Calculated properties

[r2SCAN] tetragonal ZrSn₂O₆ (zirconium tin oxide) in P4₂/mnm: V/N = 12 Å³ per atom
[HSE06] rhombohedral NaLa₆OsI₁₂ (sodium lanthanum osmium iodide) in R3̄: V/N = 44 Å³ per atom [experimental value: volume 42.39 Å³/atom (diffraction)]
[r2SCAN] BaLaMgRuO6 in Pc: V/N = 13 Å³ per atom
[r2SCAN] tetragonal CuAlO₂ (copper aluminum oxide) in I4̄2d: V/N = 11 Å³ per atom [experimental value: CuAlO2 (R-3m): volume 10.04 Å³/atom (diffraction)]
[r2SCAN+U] spinel Ni₂GeO₄: V/N = 10 Å³ per atom
[r2SCAN] V6O11 in P-1: V/N = 10 Å³ per atom [experimental value: volume 10.00 Å³/atom (diffraction)]
[r2SCAN] monoclinic Hf₂CoIn intermetallic in C2/m: V/N = 19 Å³ per atom
[r2SCAN+rVV10] monoclinic Zn₃SbI₂Cl in Pm: V/N = 31 Å³ per atom
[r2SCANh] K2SrTi10O22 in Cm: V/N = 12 Å³ per atom
[r2SCAN] FeB-type HfSi in Pnma: V/N = 17 Å³ per atom [experimental value: volume 16.97 Å³/atom (diffraction)]
[r2SCAN] orthorhombic PrMoN₂ (praseodymium molybdenum nitride) in Pnma: V/N = 14 Å³ per atom
[PBEsol] tetragonal ScNiBC in P4/nmm: V/N = 10 Å³ per atom